Computed values

LiCo<sub>6</sub>Bi<sub>4</sub> (P-6m2, #187) / MACE-MPA-0 (machine-learned potential) / mean atomic volume 17.1 Å^3/atom
CuAl3 (C2/m) / PBEsol / mean atomic volume 14.7 Å^3/atom
HfZr<sub>2</sub>NbO<sub>8</sub> (Pmm2, #25) / SevenNet-l3i5 (machine-learned potential) / mean atomic volume 11.5 Å^3/atom
vacancy-ordered double perovskite Cs<sub>2</sub>PbCl<sub>6</sub> (Fm-3m, #225), pressurized to 1.5 GPa / PBE / mean atomic volume 31.1 Å^3/atom; vs observed: Cs2PbCl6 (Fm-3m) at ambient pressure: volume 31.57 Å³/atom (diffraction)
SrBF<sub>4</sub>I (F-43m, #216) / revPBE / mean atomic volume 19.7 Å^3/atom
SnS<sub>2</sub> (Fd-3m, #227) / revTPSS / mean atomic volume 23.5 Å^3/atom
LiAuBr<sub>2</sub> (R-3m, #166) / PBEsol / mean atomic volume 21.8 Å^3/atom
SnGeSi<sub>4</sub>N<sub>8</sub> (Pm, #6), -3% strain applied along the [001] axis / SevenNet-0 (machine-learned potential) / mean atomic volume 11.7 Å^3/atom